Compound & Symmetry & Case & Theory & Remark & Highest Γ-point phonon frequency [1/cm] & measured \\
\hline
wurtzite CdTe & - & +3% [11$\bar{2}$0]/[1$\bar{1}$00] shear strain & LDA & without LO-TO splitting & 159 & unstrained CdTe (F-43m): highest zone-centre phonon = 141 cm⁻¹ (Raman scattering) \\
Li$_3$VTe$_4$ & P$\bar{4}$3m & - & PET-MAD-S 1.6 (machine-learned potential) & without LO-TO splitting & 368 & - \\
tetragonal Fe2B & I4/mcm & - & PBEsol & without LO-TO splitting & 584 & - \\
B19 TiPt & - & - & MEAM (force field) & without LO-TO splitting & 302 & - \\